Simulation summary

## C₃H₆N₆O₅ (P2₁/c), at 3 GPa
HSE06+D3(BJ) results
computed E_g: 3.2 eV

## SiBr₃ (R3̄)
r2SCANh results
computed E_g: 5.4 eV

## BePbPSb (Cc), on the lattice of BeSnPSb
HSE results
computed E_g: 0.0 eV

## CaZrSe₃ (Pnma)
HSE03 results
computed E_g: 0.8 eV

## C₂H₆Cl₅TaTe (Cmc2₁), at 3 GPa
rVV10 results
computed E_g: 1.5 eV

## Nb₂RuCo₃ (R3̄m)
r2SCAN+rVV10 results
computed E_g: 0.0 eV

## BiSeI (P21/m), -0.5% biaxial strain in the (100) plane
HSE06+D3(BJ) results
computed E_g: 1.9 eV
expt.: unstrained BiSeI (Pnma): optical gap 1.28 eV (optical absorption)

## Sc₂O₃ (R3m)
DFT-LDA results
computed E_g: 2.9 eV
expt.: Sc2O3 (Ia-3): band gap 6.0 eV (approximate)

## TiNbPd4 (C2/m)
r2SCAN+SOC results
computed E_g: 0.0 eV

## ordered Ga₀.₈₇₅Al₀.₁₂₅S (P3m1), +2% biaxial strain in the (0001) plane
HSE06+D3 results
computed E_g: 2.2 eV

## MgHg₂S₃ (Cm)
DFT-LDA results
computed E_g: 0.3 eV

## CoPd5Si3 (I-4m2)
GGA-PBEsol results
computed E_g: 0.0 eV

## Sc₂In₂Al₃N₇ (Cm)
DD-RSH-CAM results
computed E_g: 3.4 eV

## S (P1̄)
HSE06+D3(BJ) results
computed E_g: 3.3 eV
expt.: S (orthorhombic, Fddd): band gap 2.6 eV

## MgY₂Ni₉ (R3m)
HSEsol results
computed E_g: 0.0 eV

## ScNiNO (Pmmm)
HSE results
remark: doubtful
computed E_g: 2.1 eV

## MgCd2SnO4 (Imm2)
HSE results
computed E_g: 0.5 eV

## C₆H₉FO₄ (P2₁2₁2₁), at 6 GPa
DFT-LDA results
computed E_g: 3.9 eV

## Ni2In-type SrF2 (P63/mmc), at 12 GPa
HSE results
computed E_g: 8.8 eV

## Hf₃S₅Se (Cm), +1.5% shear strain between [010] and [100]
GGA-PBEsol results
computed E_g: 0.8 eV
expt.: unstrained Hf3S5Se (alloy, P-3m1): band gap 1.73 eV (300 K, optical absorption edge)

## URh₂Ge₂ (I4/mmm), +2.4% uniaxial strain along [100], other dimensions held
r²SCAN results
computed E_g: 0.0 eV
expt.: unstrained URh2Ge2 (phase not stated): band gap 0 eV (a metal, no gap)

## C5H13O3P (P21/c), at 1 GPa
rVV10 results
remark: doubtful: the cell isn't fully relaxed
computed E_g: 4.9 eV

## ordered WSe₀.₂₅Te₁.₇₅ (Pm), +0.8% uniaxial strain along [100]
HSE06@PBE results
computed E_g: 1.2 eV

## Hf₂Pt₂GaBi (Pmm2)
GGA-PBEsol results
computed E_g: 0.6 eV

## ordered NbS₁.₅Te₀.₅, free-standing 2D crystal, +1.6% uniaxial strain along a shortest lattice vector
mBEEF results
computed E_g: 0.0 eV

## cubic perovskite KMnCl₃, -1% biaxial strain in the (111) plane
HISS results
computed E_g: 6.3 eV

## TiCo₂NiSi₅ (P3m1)
DFT-LDA results
computed E_g: 0.0 eV

## GeBi₂Te₄ (R3̄m)
r2SCAN+rVV10 results
computed E_g: 0.8 eV
expt.: band gap 0.18 eV

## CaTiIrAl (P4/nmm), -1.5% biaxial strain in the (110) plane, other dimensions held
HSE results
computed E_g: 0.0 eV

## BaSr₂Co₃O₆ (C2)
GGA-PBEsol results
computed E_g: 0.0 eV

## HfCrIr₆ (P4/mmm)
mTASK results
computed E_g: 0.0 eV

## Cs₂IrF₆ (P3̄m1)
HSE results
remark: doubtful
computed E_g: 2.1 eV